Calculated properties

r2SCAN meta-GGA run on orthorhombic Ti3MoN2 (Imm2, No. 44), (010)-oriented surface, 4.1 Å thick layer finished: DOS within ~0.2 eV of E_F = 0.887 states/eV per atom
DFT (PBEsol) run on monoclinic Hf3S4 (C2/m, No. 12), (001)-oriented surface, 16.9 Å thick layer (remark: doubtful: the run may have ended in a false, metastable or unconverged electronic or spin state) finished: work function = 3.9 eV
DFT (PBEsol) run on RuCoAl2 (P4/mmm) finished: cell volume per atom = 12 Å³ per atom
revPBE+D3(BJ) run on rhombohedral BiSbSeTe2 (R3m, No. 160) finished: cell volume per atom = 30 Å³ per atom
DFT (PBE) run on ordered W0.5Mo0.5Si2, (100)-oriented film, approximately 8 Å in thickness, {001}-oriented with respect to the parent tetragonal axes finished: DOS within ~0.2 eV of E_F = 0.559 states/eV per atom
PBE+D3(BJ) run on trigonal ordered W0.5Mo0.5S0.5Se1.5 (P3m1, No. 156), antimony-for-selenium substitution (Sb_Se) (site 2 of 3), substitution level 1/12 finished: ΔE_sub = 2.1 eV
EAM (force field) run on cubic Mo12CoPtAl2 (Fm-3, No. 202) finished: cell volume per atom = 16 Å³ per atom
DFT (PBEsol) run on monoclinic ordered Ga0.25Al0.75P0.75As0.25 (Cm, No. 8) finished: cell volume per atom = 21 Å³ per atom
HSE06 hybrid DFT run on GaS (R-3m), sheet, 2 layers finished: calculated direct band gap = 3.067 eV; vs measured: GaS (3-layer polytype, R-3m): band gap 2.55 eV (film, room-temperature photoluminescence)
DFT (PBE) run on orthorhombic ordered Hf0.5Ti0.5Si2 (Amm2, No. 38), (010)-oriented surface, 5.4 Å thick layer finished: work function = 4.5 eV
PBE+D3(BJ) run on tetradymite-type Sb2SeTe2, neutral native selenium interstitial (Se_i), biaxially strained by +2% in the (0001) plane, supercell of 35 atoms, pure-element chemical potentials (remark: doubtful) finished: ΔE_f = 1.4 eV
HSE06@PBE run on orthorhombic CaCdF4 (Pmmn, No. 59) finished: calculated widest DOS gap near the Fermi level E_F = 6.211 eV, calculated energy gap between occupied and unoccupied states = 6.211 eV
DFT (PBEsol) run on monoclinic Ga3AsPN (P21, No. 4) finished: cell volume per atom = 17 Å³ per atom
PBE+D3(BJ) run on fcc copper, neutral oxygen interstitial defect (O_i), supercell size: 27 atoms finished: DOS within ~0.4 eV of E_F = 0.269 states/eV per atom
DFT (PBE) run on GeSiO4 (I41md), (110) surface, 4.3 Å film finished: ionization potential (IP) = 8.6 eV
DFT (PBE) run on tin antimonide, (100)-oriented film, film thickness ~15 Å finished: work function = 4.2 eV